Calculated properties

## trigonal MgHg2S2Se [No. 156]
SevenNet-0 (machine-learned potential) results
volume: 27 Å³/atom

## rhombohedral Nb2RhCoAl4 [No. 166], at 12 gigapascals
CHGNet 0.3.0 (machine-learned potential) results
volume: 14 Å³/atom

## NaLiTaNbO6 [R3], +3% biaxial strain in the (11-20) plane
PET-OMAD-S (machine-learned potential) results
volume: 12 Å³/atom

## InGaNAs [R3m], at 2 GPa
DFT (PBE) results
volume: 19 Å³/atom

## tetragonal ordered Hf0.25Zr0.25Ti0.5O2 [No. 82], (001) plane strained biaxially by +2.4%
DFT (PBE) results
volume: 11 Å³/atom

## orthorhombic ordered InAs0.2Sb0.8 [No. 44]
DFT (PBE) results
volume: 35 Å³/atom

## rhombohedral LaYCO [No. 160]
MACE-MPA-0 (machine-learned potential) results
volume: 17 Å³/atom

## tetragonal Ru3RhAl4 [No. 123], P4/mmm chemical order, 50% hetero-pairs
DFT (r2SCAN) results
volume: 13 Å³/atom

## rhombohedral Ag3Ni3Sn2 [No. 160]
PW91 results
volume: 17 Å³/atom

## tetragonal ordered InTe0.5Se0.5 [No. 123], at 6 gigapascals
rev-vdW-DF2 results
volume: 24 Å³/atom

## tetragonal ZrVN2 [No. 123], at 2.5 gigapascals
DFT (PBEsol) results
volume: 10 Å³/atom

## tetragonal HfSiO4 (hafnium silicate) [No. 119]
MACE-MPA-0 (machine-learned potential) results
volume: 11 Å³/atom
experiment: HfSiO4 (I41/amd): volume = 10.73 Å³/atom (diffraction)

## tetragonal ordered W0.75Mo0.25O3 [No. 107]
RPBE results
volume: 15 Å³/atom

## SnP3 [R-3m], at 4 GPa
DFT (r2SCAN) results
volume: 20 Å³/atom
experiment: SnP3 (R-3m) at ambient pressure: volume = 20.65 Å³/atom (diffraction)

## hexagonal Ca2Sc2CAs2 [No. 187], [0001] axis strained uniaxially by +2.4%
DFT (PBE) results
volume: 24 Å³/atom

## CrMnTe2 [Pmma], started as Pmc21
DFT (r2SCAN) results
remark: doubtful: it relaxed to a cell whose proportions differ from the given one's by over 8%
volume: 24 Å³/atom

## trigonal PdCo [No. 164]
PET-OMat-S (machine-learned potential) results
volume: 13 Å³/atom

## hexagonal LaIr3GeSi [No. 191], (0001) plane strained biaxially by -4.5%
DFT (PBEsol) results
volume: 16 Å³/atom

## orthorhombic GeAs2S4 [No. 62]
DFT (PBE) results
volume: 23 Å³/atom

## monoclinic Mo3Mn3IrPt [No. 6], (001) plane strained biaxially by +4.5%
PET-OMat-S (machine-learned potential) results
volume: 15 Å³/atom

## fluorite-type PtGa2 [No. 225]
DFT (PBE) results
volume: 18 Å³/atom
experiment: volume = 17.21 Å³/atom (diffraction)

## orthorhombic TlInTi2S6 [No. 25]
PET-OMat-S (machine-learned potential) results
remark: doubtful: it relaxed to a cell whose proportions differ from the given one's by over 8%
volume: 27 Å³/atom

## In5GaP2Sb4 [Cm], -2% biaxial strain in the (001) plane
DFT (PBE) results
volume: 31 Å³/atom

## orthorhombic YSc2AlN4 [No. 25]
DFT (PBEsol) results
volume: 11 Å³/atom

## rhombohedral PbSi4C5 [No. 160]
PET-OMat-S (machine-learned potential) results
volume: 12 Å³/atom

## orthorhombic CoWP [No. 62], [010] axis strained uniaxially by +1%
DFT (r2SCAN) results
volume: 12 Å³/atom

## trigonal Cd3SSeTe [No. 156]
Stillinger-Weber (force field) results
volume: 29 Å³/atom

## monoclinic PtPdTe2Se2 [No. 6], at 1.5 gigapascals
PET-OMAD-S (machine-learned potential) results
volume: 21 Å³/atom

## cubic ordered Si0.875Ge0.125 [No. 215], (001) plane strained biaxially by -2.4%
PET-MAD-S 1.6 (machine-learned potential) results
volume: 20 Å³/atom

## orthorhombic AlNbO4 (aluminum niobate) [No. 65]
DFT-LDA results
volume: 10 Å³/atom

## tetragonal TiNbN2 [No. 123], (001) plane strained biaxially by -0.8%
WC results
volume: 10 Å³/atom

## orthorhombic Sn3SSe2 [No. 63]
DFT (PBEsol) results
volume: 26 Å³/atom